How well do first-principles methods describe KNdSe2 (R-3m)?

Lattice constant a. Calculations give 4.283 Å with PBEsol. In the lab it is 4.313 Å (single crystal, 300 K, single-crystal X-ray diffraction).

Lattice constant c. Calculations give 22.51 Å with PBEsol. Measurements give 22.793 Å (single crystal, 300 K, single-crystal X-ray diffraction).